Calculated properties

Calculations on ordered Hf0.25Ti0.75Si (P21/m) (P21/m chemical order, 30% hetero-pairs) with LAK (remark: doubtful: it includes the strain energy of another functional's geometry) yield a formation energy of -0.71 eV/atom.
With DFT-LDA, we obtain for ordered Mg0.4Zn0.6S0.6Se0.4 (R3m) a formation energy of -1.00 eV/atom.
Calculations on YAsGa4Al2N8 (I-4m2) with DFT (PBE) yield a calculated density of 4.942 g/cc, a ⟨dNN⟩ of 1.974 Å, an a of 6.640 Å, a lattice parameter c of 9.278 Å and an average distance from the As site to its 4 nearest neighbors of 2.159 Å.
Calculations on Cs2PdAuF6 (Fm-3m) with DFT (PBE) yield a density of states within about 0.2 eV of the Fermi energy of 0.312 states/eV per atom.
Calculations on Al4N3P (P-6m2) with PET-MAD-S 1.6 (machine-learned potential) (remark: doubtful: it includes the strain energy of another functional's geometry) yield a formation energy of -0.37 eV/atom.
With PET-MAD-S 1.6 (machine-learned potential), we obtain for PbCd2SSe2 (P-3m1) (ε_biax = +3.6% in the (0001) plane) a strain energy Es of 18.03 meV per atom and a half-trace of the in-plane stress tensor (compression negative) of 3.258 GPa.
With r2SCAN meta-GGA, we obtain for fluorite-type Al2Cu (Fm-3m) (-3% biaxial strain in the (001) plane) a cell volume per atom of 15.2 Å³/atom. In experiments on unstrained Al2Cu (I4/mcm), the volume is 14.96 Å³/atom (diffraction).
Calculations on GaBAs2 (R3m) with DFT (PBEsol) yield a cell volume per atom of 18.2 Å³/atom.
Calculations on ordered Si0.5Ge0.5 (Ama2) (+0.8% strain applied along the [100] axis) with r2SCAN meta-GGA yield an a of 3.956 Å, a b of 11.06 Å, a lattice parameter c of 7.843 Å, a calculated density of 3.900 g/cc, a ⟨dNN⟩ of 2.381 Å and a shortest Si–neighbor distance in the first coordination shell of 2.365 Å.
With revPBE, we obtain for HgAs2O6 (P-31m) a calculated Eg of 0.76 eV.
With DFT (PBEsol), we obtain for aluminium trifluoride (AlF3) (Pm-3m) (+3% strain applied along the [001] axis) an ε(0) of 5.1. As measured, unstrained AlF3 (R-3c) has a static permittivity of 6.
Calculations on anti-CdCl2-type dicesium oxide (R-3m) (at 0.5 GPa) with r2SCAN meta-GGA yield an a of 4.175 Å, a lattice parameter c of 19.51 Å, a calculated density of 4.768 g/cc, a ⟨dNN⟩ of 2.846 Å, a shortest O–neighbor distance in the first coordination shell of 2.846 Å and a maximum distance from O to its first-shell neighbors of 2.846 Å. In experiments on Cs2O (R-3m) at ambient pressure, a = 4.256, c = 18.99 Å (X-ray powder diffraction). In experiments on Cs2O (hexagonal, R-3m) at ambient pressure, the density is 4.65 g/cm³ (298 K).
With PET-OMat-S (machine-learned potential), we obtain for Nb2Cr2CN (P4mm) a cell volume per atom of 11.6 Å³/atom.
With DFT-LDA, we obtain for ordered Hf0.75Zr0.25O2 (Pmm2) a cell volume per atom of 10.6 Å³/atom.
With DFT (PBE), we obtain for V2Mo3Ge2Si (Ibam) a total magnetic moment per atom of 0.00 μB/atom.
Calculations on In6AlAs7 (Cm) (-1.6% strain applied along the [100] axis) with DFT (PBEsol) yield a cell volume per atom of 27.2 Å³/atom.